First-principles data

At the PET-OMAD-S+D3(BJ) (machine-learned potential) level, MoWS₂Se₂ [P6̄m2, #187] (-0.5% biaxial strain in the (0001) plane) shows an energy relative to the unstrained cell of 0.731 meV/atom and a mean in-plane stress, positive in tension of -1.387 GPa.

According to RPBE, HfTiCrN₃ [I4mm, #107] has a density of states within about 0.2 eV of the Fermi level of 0.372 states/eV per atom, a spin polarisation near the Fermi level of -5.62 % and a largest spin moment on one atom of 2.381 μB.

According to SevenNet-0+D3(BJ) (machine-learned potential), lanthanum scandium oxide (LaScO₃) [P3m1, #156] has a volume of 14 Å³/atom. When LaScO3 (Pnma) is measured, the volume is 13.31 Å³/atom (diffraction).

According to HSE06@PBE, an isolated sheet of dithallium selenide (Tl₂Se) has a theoretical smallest direct gap of 2.115 eV.